| Formula | Symmetry | System | Method | Remark | Result | measured |
|---|---|---|---|---|---|---|
| La2Au3AlSn4 | P-4m2, tetragonal | - | GGA-PBEsol | - | optical reflectance for 589 nm light 59.27 %; index of refraction at 589 nm 3.182; extinction coefficient at 589 nm 3.709; extinction coefficient at 193 nm 2.129 | - |
| Rb2CuCrCl6 | P-3m1, trigonal | spiral order, spins rotating in 120° steps | GGA-PBEsol | - | magnetic moment 0.00 μB per atom | - |
| MoAu8 | I4/mmm, tetragonal | - | GGA-PBEsol | - | mean density of states in a window of roughly ±0.2 eV centred on E_F 0.694 states/eV per atom | - |
| CO2-III | - | - | DFT-LDA | - | hole effective mass m_h* harmonically averaged over directions 2.349 m_e | - |
| K2PtBr6 | P4/mnc | +1.5% biaxial strain in the (001) plane | GGA-PBEsol | - | total energy per atom referenced to zero strain 0.567 meV per atom; average in-plane stress (tensile positive) 0.222 GPa | - |
| Ag4SiGeS6 | Cm, monoclinic | - | PBEsol+D3(BJ) | - | hole effective mass m_h* harmonically averaged over directions 0.946 m_e | - |
| CaAg6Sb2 | P4/mmm, tetragonal | - | r2SCAN-L | - | volume per atom 21.9 Å³/atom | - |
| ZrO2 | P42/nmc | +0.75% shear strain between [001] and [110] | PET-OMat-S (machine-learned potential) | - | total energy per atom referenced to zero strain 0.048 meV per atom; shear stress σ_s 0.155 GPa | - |
| BaNiF6 | R-3m | +3% biaxial strain in the (0001) plane | HSE | doubtful | effective mass of electrons 2.20 m_e | - |
| Mg4ZnHgAs4 | P3m1, trigonal | -3% [0001] uniaxial strain | HSEsol | - | theoretical energy band gap 0.58 eV | - |
| CaZnO2 | Pmmn | - | r²SCAN | doubtful: it includes the strain energy of another functional's geometry | formation enthalpy -2.36 eV atom⁻¹ | - |
| Hf3MoSe6 | R-3 | - | r²SCAN | - | formation enthalpy -1.23 eV atom⁻¹ | - |
| Mn2CoPt2Pd3 | Amm2, orthorhombic | P = 20 GPa | r²SCAN | - | mean density of states in a window of roughly ±0.2 eV centred on E_F 0.485 states/eV per atom; spin polarization around the Fermi energy -11.96 %; largest atomic spin magnetic moment 3.818 Bohr magnetons | - |
| NbRe2S4Se2 | P3m1 | - | vdW-DF3-opt2 | - | mean density of states in a window of roughly ±0.2 eV centred on E_F 0.748 states/eV per atom | - |
| C8H5BrN4 | P-1 | at 3 GPa | r2SCAN+rVV10 | - | theoretical minimum direct band gap 2.676 eV | - |
| NbPd2Au | R-3m, rhombohedral | - | PET-MAD-S 1.6 (machine-learned potential) | - | B_0 142 GPa | - |
| MgIn2S4 | P63mc, hexagonal | -1% [1-100] uniaxial strain | rev-vdW-DF2 | - | volume per atom 23.7 Å³/atom | unstrained MgIn2S4 (Fd-3m): volume 21.80 Å³/atom (diffraction) |
| Ag2PbHfO4 | P-6m2, hexagonal | - | GGA-PBEsol | - | theoretical energy band gap 0.00 eV | - |
| C4H4O2 | P-1, triclinic | P = 4 GPa | optB88-vdW | - | effective mass of electrons 2.60 m_e | - |
| Au9In4 | P-43m | +3% biaxial strain in the (001) plane | BEEF-vdW | - | volume per atom 20.8 Å³/atom | unstrained Au9In4 (P-43m): volume 18.34 Å³/atom (diffraction) |
| Mg3InN3 | P63/mmc | - | PET-OMat-S (machine-learned potential) | - | B_0 86 GPa | - |
| W3Pb | Pm-3n | - | r²SCAN | - | volume per atom 17.3 Å³/atom | - |
| MnNi5Ag6 | Immm, orthorhombic | - | rMS-RPBEl | doubtful: it includes the strain energy of another functional's geometry | formation enthalpy 0.24 eV atom⁻¹ | - |
| Sc4PbAsTe2 | P2/m, monoclinic | - | HSE | - | Debye temperature derived from elastic moduli 305.1 K | - |